First-principles data

crystal; space group; system; experiment; theory; remark; result
Ba2FeTaO6; Fm-3m; -; -; PBEsol+U+SOC; not the ground state; "largest spin moment on one atom 4.287 μB; largest orbital moment on one atom, in size 0.018 μB"
VSn3O8; Immm, #71; -; -; optB86b-vdW+U; -; largest spin moment on one atom 1.038 μB
MgV2I6; C2/m; -; -; r2SCAN; -; largest spin moment on one atom 2.804 μB
MnSiO3; R-3, #148; +1.6% (0001) biaxial strain, out-of-plane dimension fixed; -; r²SCAN+rVV10; -; largest spin moment on one atom 4.505 μB
alpha-oxygen (O); -; 4.5 GPa; -; rVV10; -; largest spin moment on one atom 0.645 μB
InGeCrF6; P3, #143; +1.5% [11-20] uniaxial strain; -; LDA; -; largest spin moment on one atom 2.698 μB
GdSbO4; P2/c; -; -; TASK; -; largest spin moment on one atom 6.747 μB
Ba2IrZnO6; Fm-3m, #225; (001) plane strained biaxially by -1%; -; HSE06; not the ground state; "largest spin moment on one atom 1.398 μB; energy relative to the unstrained cell 1.505 meV/atom; mean in-plane stress, positive in tension -1.854 GPa"
VSTe; P3m1, #156; in the SnSTe lattice; -; HSE12s; -; largest spin moment on one atom 1.986 μB
wolframite-type NiMoO4; -; (001) plane strained biaxially by -3%; unstrained NiMoO4 (C2/m): ordered moment 1.45 μB (for Ni, 1.5 K, neutron powder diffraction); M05; not the ground state; largest spin moment on one atom 1.674 μB
BaSr2CoSi2O8; P-3m1, #164; -; -; HSE06; -; largest spin moment on one atom 2.727 μB
NiC2N2SeS; Cm, #8; -1.5% [010] uniaxial strain; -; r²SCAN+rVV10; -; "largest spin moment on one atom 1.462 μB; energy relative to the unstrained cell 0.538 meV/atom; uniaxial stress, positive in tension -0.712 GPa"
OsGaCl6; R-3m; -; -; MVS; not the ground state; largest spin moment on one atom 0.821 μB
Cs2NiF5; P4/mmm, #123; -; -; r2SCAN; -; largest spin moment on one atom 0.837 μB
Sr3FeCu2O6; C2/m, #12; -; -; HSE12s; -; largest spin moment on one atom 3.639 μB
CaMo2O4; I41/amd, #141; -; -; BEEF-vdW; -; largest spin moment on one atom 1.961 μB